Calculated properties

In experiments on unstrained SnO2 (P42/mnm), the band gap is 3.6 eV (300 K, optical). We ran PBEsol on rutile SnO2 (space group P42/mnm) (+1% biaxial strain in the (001) plane) and found that its computed energy band gap is 0.32 eV.
We ran GW (G0W0@LDA) on yttrium scandium aluminum nitride (YScAlN3) (space group P3m1) and found that its computed energy band gap is 1.23 eV.
When ordered Hf0.5Zr0.5GeO4 (space group C2/m) (+1% uniaxial strain along [010]) is calculated with HSE06@PBE, the computed energy band gap is 3.09 eV.
We ran HSE06@PBE on SrPbZr2O6 (space group Pmm2) and found that its computed energy band gap is 4.73 eV.
We ran mBJ on GaCsS2-mC16 (+0.5% uniaxial strain along [010]) and found that its computed energy band gap is 4.46 eV.
When ScP2S4Br (space group P4/mmm) is calculated with LDA, the computed energy band gap is 0.00 eV.
When ordered Ge0.75Si0.25O2 (space group C2/m) (+2.25% uniaxial strain along [100], other dimensions held) is calculated with HSE06@PBE, the computed energy band gap is 3.91 eV.
When GeZrO4 (space group P21/m) (+1% uniaxial strain along [010]) is calculated with HSE06@PBE, the computed energy band gap is 5.55 eV.
Experiment gives GeO2 (P42/mnm) an optical gap of 5.35 eV (rutile, direct-allowed transition). When rutile GeO2 is calculated with PBEsol, the computed energy band gap is 1.13 eV.
When GaTaAs2Br2 (space group Pm) (at 1 GPa) is calculated with HSE06, the computed energy band gap is 0.71 eV.
When TaNbO5 (space group Pm) (-2.25% uniaxial strain along [100], other dimensions held) is calculated with GW (G0W0@PBE), the computed energy band gap is 2.96 eV.
As measured, In0.5Ga0.5P (phase not stated) has a band gap of 1.8 eV. We ran GW (G0W0@PBE) on ordered In0.5Ga0.5P (space group P3m1) and found that its computed energy band gap is 1.38 eV.
When Si3N4 (amorphous) at ambient pressure is measured, the band gap is 5.0 eV (298 K). We ran PBE0@PBE on willemite-II Si3N4 (at 4 GPa) and found that its computed energy band gap is 6.27 eV.
When In5N2As3 (space group C2) (-1% biaxial strain in the (001) plane) is calculated with AM05, the computed energy band gap is 0.00 eV.
We ran r²SCAN on ordered Ta0.2Nb0.8P (space group Amm2) and found that its computed energy band gap is 0.00 eV.
As measured, BeS (F-43m) at ambient pressure has a band gap of 5.5 eV. We ran GW (G0W0@LDA) on wurtzite BeS (at 10 GPa) and found that its computed energy band gap is 4.84 eV.